crystal & symmetry & case & method & theoretical VBM–CBM gap [eV] & lab value \\
\hline
InPb$_{4}$Te$_{5}$ & I4/mmm & uniaxial [100] strain of -1% & DFT (PBEsol) & 0.00 & - \\
WS2 & - & sheet, +1% biaxial strain in its plane & WC & 1.74 & - \\
Ca3GeS & Imma & - & r2SCAN+rVV10 & 0.90 & - \\
HfZr$_{2}$Nb$_{2}$O$_{10}$ & R-3m & ε$_{biax}$ = +1% in the (0001) plane & vdW-DF-C09 & 0.00 & - \\
thallium monoselenide & P6$_{3}$/mmc & starting from the wurtzite structure & DFT-LDA & 0.00 & TlSe (tetragonal, I4/mcm): band gap 0.75 eV \\
Mg$_{2}$HfGeO$_{6}$ & R3 & - & DFT-LDA & 3.88 & - \\
ordered Mg$_{0.375}$Zn$_{0.625}$O & Pm & - & HSE06@PBE & 3.26 & - \\
IrCu$_{2}$Al & R3m & pressurized to 2.5 GPa & DFT (PBEsol) & 0.00 & - \\
K2ZrO3 & Pnma & +6.75% shear strain between [001] and [010] & DFT-LDA & 3.62 & - \\
SnCdTeSe & Cm & - & DFT (PBE) & 0.00 & - \\
magnesium silicon diphosphide & Pna2$_{1}$ & - & HSE03 & 2.38 & MgSiP2 (chalcopyrite, I-42d): band gap 2.34 eV (UV-vis-NIR transmittance) \\
CdB$_{2}$ZrO$_{6}$ & R-3 & ε$_{biax}$ = -1% in the (0001) plane & DFT (PBE) & 3.91 & - \\